First-principles data

Co$_{2}$Mn$_{3}$ (R$\bar{3}$m, no. 166) | DFT-r2SCAN | formation energy: -0.1 eV/atom
SrBi2O(BO3)2 (P63/m) | DFT-r2SCAN | elongation of the equilibrium shape: 1 | flatness of the equilibrium shape: 2.84 | share of the equilibrium shape on its main form of face: 59 % | mean surface energy of the equilibrium shape: 0.46 J/m² | formation energy of a 5 nm particle: -2.183 eV per atom | sphericity of the equilibrium shape: 0.75
RuTeSe (P2$_{1}$3, no. 198) | an optimally tuned hybrid with spin-orbit coupling | computed band gap: 0.6 eV
strontium magnesium tungstate (C2/m, no. 12) | DFT-HSE06 | computed least direct gap: 4.47 eV; vs expt.: Sr2MgWO6 (I4/m): optical gap 3.6 eV (at room temperature, from the onset of optical absorption)
Sr5W3O14 (Aea2), Y on Sr's site | the study of a defect in HSE06 (with r2SCAN's lattice and size correction) | defect's donor level by HSE06, below the conduction-band bottom: 0.64 eV | defect's deepest level by HSE06, from the nearer band edge: 0.64 eV
alpha-potassium tetrabromozincate | r2SCAN+rVV10 | shear modulus: 5 GPa | Young's modulus: 13 GPa
CaSc5Pd6 (P4/mmm) | DFT-r2SCAN | density: 6.76 g/cm³ | energy above competing phases: 0 meV/atom | cohesive energy: 4.78 eV/atom | states at Fermi level: 0.55 per eV per atom
Mn$_{2}$MoP$_{12}$ (C2/c, no. 15) | DFT-r2SCAN | density: 4.41 g/cm³ | energy above competing phases: 12 meV/atom | cohesive energy: 3.87 eV/atom
AlNi$_{2}$Gd$_{2}$ (Immm, no. 71) | DFT-r2SCAN | volume: 19 Å³/atom
Cd3BeS4 (I-42m), (110) surface | r2SCAN+rVV10 | surface energy: 0.6 J/m2
α-ThSi2-type lanthanum digermanide | DFT-r2SCAN | surface energy of the lowest termination of the easiest face: 0.59 J/m² | work function of the lowest termination of the easiest face: 3.57 eV
wolframite-type scandium tantalate (P2/c, no. 13) | DFT-r2SCAN | density: 6.89 g/cm³ | energy above competing phases: -71 meV/atom | cohesive energy: 7.37 eV/atom